Simulation summary

PBEsol gives Ni2AuZn [I4/mmm] (-2.25% biaxial strain in the (001) plane) a volume of 13 Å3/atom.

OFR2 gives CaInAlSe4 [I-4] (-1% biaxial strain in the (100) plane) a volume of 27 Å3/atom.

BEEF-vdW predicts that gamma-molybdenum monocarbide [P-6m2] (-2% uniaxial strain along [1-100]) has a volume of 10 Å3/atom.

HSE06 gives K2NiF4-type dicalcium germanate [I4/mmm] a volume of 12 Å3/atom. As measured, Ca2GeO4 (Pnma) has a volume of 14.46 Å³/atom (295 K, diffraction).

PBEsol predicts that Ti2Si [I4/mcm] has a volume of 15 Å3/atom.

MACE-MPA-0 (machine-learned potential) gives Sc2TiPd [P4/mmm] a volume of 19 Å3/atom.

r2SCAN gives Ta7Si [I4/mmm] a volume of 18 Å3/atom.

SevenNet-l3i5 (machine-learned potential) predicts that Ga2S2Te [I41md] (+1% uniaxial strain along [100]) has a volume of 27 Å3/atom.

MS-B86bl predicts that Hf2TaWCr8 [P-4m2] has a volume of 14 Å3/atom.

HSE06+D3 gives Si2H4O2SSe [Pc] (at 2 GPa) a volume of 13 Å3/atom.

HSE06 gives delafossite ScCuO2 [R-3m] a volume of 13 Å3/atom. In experiments on it, the volume is 12.75 Å³/atom (diffraction).

PET-OMat-S (machine-learned potential) predicts that Mo5Ru3Ni2 [Cm] (at 5 GPa) has a volume of 14 Å3/atom.

PBEsol gives Mg4La4CdHg3In4 [P-43m] a volume of 25 Å3/atom.

r2SCAN gives Fe3Pt2Ni [C2/m] (at 6 GPa) a volume of 13 Å3/atom.

PET-OMat-S (machine-learned potential) predicts that WTa3Co7Cu [P3m1] has a volume of 13 Å3/atom.

EAM (force field) predicts that Ta7Co6 [R-3m] (at 6 GPa) has a volume of 14 Å3/atom.